As measured, unstrained SrScCuS3 (Cmcm) has a band gap of 2.24 eV (powder, diffuse reflectance). With HSEsol, we obtain for orthorhombic SrScCuS3 (Cmcm) (at the lattice parameters of SrLuCuS3) a calculated band gap of 1.95 eV.
With DFT (PBEsol), we obtain for anatase (TiO2) ((001)-plane biaxial strain: +1.5%, cell clamped out of plane) a mean in-plane stress, positive in tension of 7.006 GPa.